First-principles data

MgYGaO4 (space group I4mm) / PBE / electron effective mass 0.34 mₑ
WMo3S8 (space group Imm2), -3% uniaxial strain along [001], other dimensions held / rev-vdW-DF2 / calculated minimum direct band gap 1.417 eV
Mg3Zn2O5 (space group R-3m), -4.5% biaxial strain in the (0001) plane / MACE-MPA-0+D3(BJ) (machine-learned potential) / energy relative to the unstrained structure 46.41 meV atom⁻¹ / mean in-plane stress σ∥ (positive = tensile) -18.44 GPa
cubic scandium nitride / PBE / ΔHf -1.92 eV per atom [expt.: formation enthalpy = -284.5 kJ/mol (single crystal, 298 K)]
BaPbRu2O6 (space group Imm2) / PBE / net magnetization 0.39 μB per atom
face-centered cubic platinum / WC / mean atomic volume 15.1 A^3/atom [expt.: volume = 15.08 Å³/atom (diffraction)]
As₂S₃ (arsenic trisulfide), 2D sheet, -1% in-plane uniaxial strain perpendicular to the shortest lattice vector / PBE+D4 / ionization energy 5.72 eV
monoclinic nickel tungstate, FM ordering / mBJ / calculated Eg 2.58 eV [expt.: NiWO4 (monoclinic wolframite, P2/c): band gap = 3.0 eV (powder, 300 K, optical absorption)]
PtSi (platinum silicide) (space group P2₁3, #198) / PBEsol / lowest Γ-point phonon frequency excluding acoustic modes (imaginary reported as negative) 56.40 cm⁻¹
γ-lanthanum, P = 2 GPa / SCAN / density of electronic states g(E) within roughly 0.2 eV on either side of the Fermi level 2.635 states/eV per atom / ⟨vF⟩ 3.178 10⁵ m/s
2H-tin disulfide, -2.4% (0001) biaxial strain / r²SCAN+D3(BJ) / calculated Eg 1.79 eV [expt.: unstrained SnS2 (P-3m1): band gap = 2.28 eV (single crystal, XPS and inverse photoemission)]
MnS (manganese sulfide) (space group Cmc2₁, #36), -1% [001] uniaxial strain / PBEsol / largest single-site spin moment (m_max) 3.874 μ_B / energy relative to the unstrained structure 0.365 meV atom⁻¹ / uniaxial tensile stress (negative in compression) -0.562 GPa [expt.: unstrained MnS (Fm-3m): ordered moment = 4.54 μB (powder, for Mn, 4.2 K, neutron diffraction)]